DFT results

Crystal; Space group; System; Functional; Result; measured
RbNaAl2Bi2Sb6; Pmn21; -; DFT-HSE06; calculated least direct gap 0.71 eV; -
Au5CdSi; P4/mmm; -; DFT-r2SCAN; resistivity at 300 K 11.1 μΩ cm; -
Sr2CeHfO6; P21/c; temperature: 300; DFT-HSE06; "lattice thermal conductivity in HSE06 at 300 K in the best direction 3.28 W/(m K); mean lattice thermal conductivity with one isotope of each element at 300 K by the Boltzmann equation in HSE06 3.20 W/(m K); share of the heat-carrying phonons' scattering that is by four-phonon collisions at 300 K by the Boltzmann equation in HSE06 11.9 %; free path beyond which half of the heat is carried at 300 K by the Boltzmann equation in HSE06 28.6 nm; lattice thermal conductivity along a at 300 K by the Boltzmann equation in HSE06 3.26 W/(m K); lattice thermal conductivity along b at 300 K by the Boltzmann equation in HSE06 3.08 W/(m K)"; -
CuS; R-3m; -; r2SCAN+D4; volume 17.4 Å³ per atom; CuS (P63/mmc): volume 16.82 Å³/atom (55 K, diffraction)